Computed values

DFT (r2SCAN) run on WP2 (C2/m), -1.2% strain applied along the [001] axis finished: average volume per atom = 14.6 A^3/atom; vs experiment: unstrained WP2 (C2/m): volume = 14.60 Å³/atom (diffraction)
DFT (PBEsol) run on spinel Ga2MgO4 (Fd-3m) finished: average volume per atom = 10.5 A^3/atom
MACE-MPA-0 (machine-learned potential) run on cubic perovskite CsGeI3 finished: average volume per atom = 43.7 A^3/atom; vs experiment: CsGeI3 (R3m): volume = 42.79 Å³/atom (293 K, diffraction)
WC run on SnO2 (Fd-3m), under an applied pressure of 1.5 GPa finished: average volume per atom = 28.1 A^3/atom; vs experiment: SnO2 (P42/mnm) at ambient pressure: volume = 11.97 Å³/atom (diffraction)
PET-MAD-S 1.6 (machine-learned potential) run on MgSiAs2 (Pna2_1) finished: average volume per atom = 23.6 A^3/atom
DFT (LDA) run on PbGe (F-43m), -0.8% strain applied along the [111] axis finished: average volume per atom = 31.1 A^3/atom
DFT (r2SCAN) run on Sn2Hf4SiGeO16 (P-4m2), -0.8% strain applied along the [110] axis finished: average volume per atom = 12.0 A^3/atom
PET-OMat-S (machine-learned potential) run on RbMg4ScAs4 (P2/m), +3% biaxial strain in the (001) plane finished: average volume per atom = 25.2 A^3/atom
DFT (PBEsol) run on K4ZnAsP (R3m), +1.5% uniaxial strain along [11-20] finished: average volume per atom = 34.8 A^3/atom
DFT (PBE) run on Al2NP (P3m1), (11-20) biaxial strain, ε = +2% finished: average volume per atom = 15.6 A^3/atom
SevenNet-l3i5 (machine-learned potential) run on Mo2NbHf (P2/m) finished: average volume per atom = 17.7 A^3/atom
PBEsol+D3 run on ordered Cd0.5Zn0.5F2 (Cmmm), under an applied pressure of 3 GPa finished: average volume per atom = 12.9 A^3/atom
DFT (LDA) run on Al4Cu15 (P4/mmm), (001) biaxial strain, ε = +1.5% finished: average volume per atom = 11.9 A^3/atom
PET-OMAD-S (machine-learned potential) run on ordered PbTe0.75S0.25 (Cmmm) finished: average volume per atom = 29.2 A^3/atom
DFT (PBEsol) run on SrTiO3 (R3m) finished: average volume per atom = 11.8 A^3/atom; vs experiment: SrTiO3 (Pm-3m): volume = 11.85 Å³/atom (diffraction)
MACE-MPA-0 (machine-learned potential) run on Si2P2O (Cmc21), +2% biaxial strain in the (001) plane finished: average volume per atom = 19.5 A^3/atom
WC run on Be12Co (I4/mmm) finished: average volume per atom = 7.8 A^3/atom
MACE-MPA-0 (machine-learned potential) run on 1T-TiTe2 finished: average volume per atom = 27.9 A^3/atom; vs experiment: volume = 26.76 Å³/atom (diffraction)
MACE-MPA-0 (machine-learned potential) run on In6PAs4Sb (R3), +1% uniaxial strain along [1-100] finished: average volume per atom = 30.1 A^3/atom
PET-OMat-S (machine-learned potential) run on Co7PtSi4 (Pmm2) finished: average volume per atom = 11.4 A^3/atom
DFT (r2SCAN) run on hcp Ag finished: average volume per atom = 17.4 A^3/atom; vs experiment: volume = 17.81 Å³/atom (diffraction)
DFT (r2SCAN) run on Pb2SeTe (P3m1) finished: average volume per atom = 40.1 A^3/atom
DFT (PBEsol) run on GaCu2ScO4 (P-3m1), -1.6% strain applied along the [0001] axis finished: average volume per atom = 11.7 A^3/atom
DFT (PBEsol) run on ZnCoCs6Cl10 (I-42m), -0.8% strain applied along the [110] axis finished: average volume per atom = 32.9 A^3/atom
DFT (PBEsol) run on rock-salt TlCl (Fm-3m) finished: average volume per atom = 31.7 A^3/atom; vs experiment: TlCl (Pm-3m): volume = 29.68 Å³/atom (diffraction)
PET-OMat-S (machine-learned potential) run on PtRuNi2Si4 (Pm) finished: average volume per atom = 13.3 A^3/atom
SevenNet-l3i5 (machine-learned potential) run on PbZrO3 (P4mm) finished: average volume per atom = 15.2 A^3/atom; vs experiment: PbZrO3 (Pbam): volume = 14.25 Å³/atom (300 K, diffraction)
PET-OMat-S (machine-learned potential) run on ordered W0.5Mo0.5 (Cmmm), (100) biaxial strain, ε = -1% finished: average volume per atom = 15.8 A^3/atom
RPBE+D3 run on ZnSiN2 (P-6m2) finished: average volume per atom = 11.6 A^3/atom
DFT (PBE) run on Mg4SSeTe2 (Pm), at 1.5 GPa finished: average volume per atom = 28.3 A^3/atom
SevenNet-l3i5 (machine-learned potential) run on CoSi2 (I4/mmm), under an applied pressure of 4 GPa finished: average volume per atom = 11.2 A^3/atom; vs experiment: CoSi2 (Fm-3m) at ambient pressure: volume = 12.87 Å³/atom (diffraction)
rev-vdW-DF2 run on ZnHg2CdTe4 (Pmm2), -2.4% strain applied along the [001] axis finished: average volume per atom = 34.5 A^3/atom